Q: What does r2SCAN give for Sr2Ta2O7 (Cmcm) (at 5 GPa)?
A: The calculated band gap E_g is 3.47 eV.
As measured, Sr2Ta2O7 (Cmcm) at ambient pressure has a band gap of 4.6 eV.

Task: estimate the PBEsol result for LaAuInGe2 (#119) (remark: without LO-TO splitting).
Answer: top zone-centre optical mode 206 1/cm

Q: What does MACE-MPA-0+D3(BJ) (machine-learned potential) give for SrHgAsH (#156)?
A: The lowest optical phonon frequency at Γ (imaginary shown as negative) is 97.80 1/cm.

Task: estimate the HSE06 result for cubic monocalcium silicate perovskite (#221) (+2% uniaxial strain along [001]).
Answer: average volume per atom 9.2 A^3/atom
Measurements on unstrained CaSiO3 (P-1) find a volume of 12.56 Å³/atom (diffraction).

Q: What does r2SCAN give for CsKRb2Mg4Sb4 (#107)?
A: The orientationally averaged electronic relative permittivity ε_r,∞ is 6.608 and the polarization-averaged long-wavelength refractive index is 2.571.

Q: What does PBEsol give for NiCuAl2 (#160) (remark: without LO-TO splitting)?
A: The top zone-centre optical mode is 345 1/cm.

Q: What does SevenNet-l3i5+D3(BJ) (machine-learned potential) give for SiGe3S4Se4 (Imm2) (remark: doubtful: it relaxed to a cell whose proportions differ from the given one's by over 8%)?
A: The G_VRH is 6.54 GPa, the VRH-averaged elastic modulus E is 17.31 GPa, the highest phonon frequency at q = 0 for the cell used in the calculation is 501.7 1/cm, the enthalpy of mixing ΔH_mix from the Cmmm end members SiSSe and GeSSe is 1.704 meV atom⁻¹ and the isotropic Poisson ratio (VRH) is 0.324.

Task: estimate the HSE06 result for Ba3Sc2ZrS9 (#164).
Answer: density of states within about 0.4 eV of the Fermi energy 0.448 states/eV per atom